Calculations on the V_Cu^{0} defect in Zr2CuSe4 (I4_1/amd) (vs. pure elements, 28 atoms/cell) with PBE (remark: doubtful: it includes the strain energy of another functional's geometry) yield a formation energy of -1.02 eV. With rSCAN, we obtain for Si6GeC3Sn2 (Cm) (remark: doubtful) a density of states within about 0.4 eV of the Fermi level of 0.092 states/eV per atom. With PBE, we obtain for the Ca_i^{0} defect in fluorite calcium fluoride (24-atom host supercell) a largest shift of a host atom of 0.319 Å. Calculations on the (110) facet of B1 yttrium nitride (15.6 Å thick film) with PBEsol yield a theoretical band gap of 0.00 eV. As measured, bulk YN (Fm-3m) has a band gap of 1.5 eV. Calculations on SnGeSi (P3m1) with PBE yield a lattice constant a of 4.224 Å and a lattice constant c of 20.64 Å. Calculations on the (100) facet of monoclinic GaAlO3 (5.9 Å thick film) with LAK yield an ionization energy of 7.25 eV. Calculations on the (11-20) facet of Si2CGe (R3m) (8.3 Å thick film) with PET-OMAD-S (machine-learned potential) (remark: doubtful: the cell, or its vacuum, may be too small for this result) yield a surface energy of 0.66 J/m2. With PBEsol, we obtain for the (101) facet of BaCu2As2 (I4/mmm) (11.8 Å thick film) a density of states within about 0.2 eV of the Fermi level of 0.445 states/eV per atom. Calculations on the (100) surface of HfNbO4 (Pmmn) (5.4 Å film) with PBE yield a mean distance to the nearest neighbour of 2.039 Å, a distance between the film's outermost nuclei of 3.742 Å and a shortest distance between two atoms of 1.928 Å. Calculations on the (001) facet of anti-rutile dititanium nitride (6.1 Å thick film) with PBE yield a surface energy of 2.64 J/m2. With HSE06@PBE, we obtain for the (010) facet of monoclinic zirconia (P2_1/c) (7.9 Å thick film) a theoretical smallest direct gap of 3.579 eV. When bulk ZrO2 (monoclinic, P21/c) is measured, the smallest direct gap is 5.3 eV (electron energy loss spectroscopy). With PBEsol, we obtain for Al3In5Ga2As10 (Pm) an energy of mixing from In4GaAs5 and Al4GaAs5 in the Cm structure of 6.250 meV/atom. Calculations on CaPt3O4 (Pm-3n) with r²SCAN yield a theoretical band gap of 0.00 eV. Calculations on spinel zinc indate with PBEsol yield a formation energy of -1.61 eV/atom. With PBE, we obtain for PtAlGa (F-43m) (remark: doubtful) a density of states within about 0.4 eV of the Fermi level of 0.344 states/eV per atom. With rev-vdW-DF2, we obtain for an atomically thin sheet of α-germanium selenide (Pnma) (number of layers: 4) an ionization energy of 4.72 eV. When GeSe (orthorhombic layered, Pnma) is measured, the ionisation energy is 5.48 eV (XPS). Calculations on the (11-20) surface of Pb4SnSe4Te (R3m) (4.3 Å film) with WC yield a theoretical smallest direct gap of 1.400 eV. Experiment gives bulk Pb4SnSe4Te (alloy, Fm-3m) a band gap of 0.14 eV (300 K, handbook value). With CHGNet 0.3.0 (machine-learned potential), we obtain for an atomically thin sheet of Hf2ZrPtS8 a highest zone-centre vibration of the computed cell of 290.7 cm⁻¹. Calculations on Cd substituting for Ga in GaAl3O6 (R3) (1 in 4) with PBEsol yield a net spin moment of the cell of 1 μB and a largest spin moment on one atom of 0.092 μB. Calculations on wurtzite magnesium selenide with PBEsol yield a volume of 26.1 Å³/atom. Calculations on CrB-type strontium monosilicide with PBE yield a formation energy of -0.47 eV/atom. In the lab, it shows a formation enthalpy of -103.4 kJ/mol (powder, 298 K, Knudsen effusion mass spectrometry and weight loss). Calculations on an atomically thin sheet of In3AlGa2Se4Te2 with PBEsol (remark: doubtful) yield an ionization energy of 5.30 eV. Calculations on the (11-20) surface of CdHgZn3S5 (R3m) (7.8 Å film) with PBEsol yield an electron affinity of 4.23 eV. With r²SCAN, we obtain for wurtzite boron phosphide (P6_3mc) (remark: doubtful) a mean electronic relative permittivity of 8.671 and a long-wavelength refractive index (mean over directions) of 2.945. In experiments on BP (F-43m), the refractive index is 3. In experiments on BP (zinc-blende, F-43m), the electronic permittivity is 8.2.